Calculated properties

When ordered Hf0.5Ti0.5Si2 in Amm2, No. 38 is calculated with DFT-PBEsol, the near-Fermi-level density of states (DOS, window half-width ≈ 0.2 eV) is 0.233 states/eV per atom.

We ran DFT-PBE on MgMnSe2 in P-4m2, No. 115 (1.5 GPa) and found that its atomic volume is 25.0 Å3/atom.

We ran MACE-MPA-0 (machine-learned potential) on rutile germanium dioxide in P4_2/mnm, No. 136 (+2% uniaxial deformation along [100], cell otherwise fixed) and found that its ΔE vs. the undeformed cell is 3.170 meV/atom and its uniaxial normal stress (compression negative) is 5.086 GPa.

In the lab, Sn (I41/amd) shows a volume of 27.06 Å³/atom (298 K, diffraction). We ran PET-OMat-S (machine-learned potential) on tin in Imma, No. 74 and found that its atomic volume is 28.5 Å3/atom.

When ordered Ga1.5In0.5O3 in R3, No. 146 is calculated with DFT-PBE, the enthalpy of formation is -1.73 eV/atom.

When Li2PtH4 in I4/mmm is calculated with DFT-PBEsol, the crystal density is 5.484 g/cm^3, the mean NN distance is 1.806 angstrom, the unit-cell edge length a is 4.746 angstrom, the c-axis length is 5.727 angstrom and the mean bond length between the Li site and its 8 nearest neighbours is 2.206 angstrom.

We ran optB88-vdW on Ce2NbVO8 in I-4, No. 82 and found that its largest atomic spin magnetic moment is 0.729 Bohr magnetons.

When CdHgBr2I2 in Pmm2 is calculated with DFT (LDA), the calculated energy band gap is 1.16 eV.

We ran DFT-PBE on Ta5WN6 in R3, No. 146 (6 GPa) (remark: doubtful) and found that its near-Fermi-level density of states (DOS, window half-width ≈ 0.4 eV) is 0.378 states/eV per atom.

When ZnS (F-43m) is measured, the band gap is 3.85 eV (zincblende, 19 K, measured value quoted from literature). When zinc blende ZnS in F-43m, No. 216 is calculated with GW (G0W0 from PBE), the calculated energy band gap is 3.51 eV.

We ran DFT-PBEsol on Ca3Pb in Pm-3m, No. 221 (ε_biax = -1% in the (110) plane) (remark: doubtful: the average over energy may be far from the value at the Fermi level itself, and can even change the other way) and found that its near-Fermi-level density of states (DOS, window half-width ≈ 0.2 eV) is 0.605 states/eV per atom and its average band velocity magnitude at E_F is 1.823 10⁵ m/s.

We ran SevenNet-0 (machine-learned potential) on Hf3Co3GeSi2 in P-62m, No. 189 and found that its isotropic shear modulus μ (Hill approximation) is 53.50 GPa, its E_Hill is 145.0 GPa, its C11 is 226.3 GPa, its C12 is 128.3 GPa, its C13 is 143.6 GPa and its C33 is 216.4 GPa.

We ran DFT-PBE on CSiO4 in I-4 and found that its unit-cell edge length a is 4.435 angstrom, its c-axis length is 6.609 angstrom, its crystal density is 2.659 g/cm^3 and its mean NN distance is 1.436 angstrom.

When Ga2O3 (α, corundum, R-3c) at ambient pressure is measured, the band gap is 5.1 eV. We ran HSE06@PBE on α-Ga2O3 in R-3c (at 6 GPa) and found that its calculated energy band gap is 4.37 eV.

In experiments on unstrained PbTe (Fm-3m), the volume is 33.61 Å³/atom (298 K, diffraction). We ran SevenNet-0 (machine-learned potential) on rock salt lead telluride (ε_biax = -1% in the (001) plane) and found that its atomic volume is 34.8 Å3/atom.

We ran DFT (LDA) on zinc blende vanadium nitride and found that its near-Fermi-level density of states (DOS, window half-width ≈ 0.2 eV) is 1.009 states/eV per atom, its average band velocity magnitude at E_F is 2.461 10⁵ m/s and its relative energy (rocksalt phase = 0) is 232.7 meV/atom.

When CoNi4Si10 in R-3m, No. 166 (3 GPa) is calculated with DFT-PBEsol, the (V − V_0)/V_0 is -1.713 %.

We ran DFT-PBEsol on K2AgGaH6 in Fm-3m (at 9 GPa) and found that its near-Fermi-level density of states (DOS, window half-width ≈ 0.2 eV) is 0.088 states/eV per atom.

When Pb3SiGe4 in P3m1, No. 156 is calculated with DFT-PBEsol, the unit-cell edge length a is 4.317 angstrom, the c-axis length is 14.22 angstrom, the crystal density is 6.803 g/cm^3, the mean NN distance is 2.569 angstrom, the smallest first-neighbour distance of germanium is 2.444 angstrom and the longest Ge–neighbour distance in the first coordination sphere is 2.689 angstrom.

We ran SevenNet-0 (machine-learned potential) on MgCd2Zn3O6 in C222 and found that its incompressibility is 115 GPa.

We ran DFT-PBE on LaCo6Ni6B6 in R-3m, No. 166 and found that its atomic volume is 10.1 Å3/atom.

We ran PET-MAD-S 1.6 (machine-learned potential) on perovskite SrTaNO2 and found that its incompressibility is 179 GPa.

We ran PET-MAD-S 1.6 (machine-learned potential) on MgZn3O4 in P3m1 (-0.5% biaxial strain in the (0001) plane) and found that its atomic volume is 11.7 Å3/atom.

We ran GFN1-xTB (tight binding) on WMo2ReS8 in P3m1 and found that its near-Fermi-level density of states (DOS, window half-width ≈ 0.4 eV) is 0.289 states/eV per atom.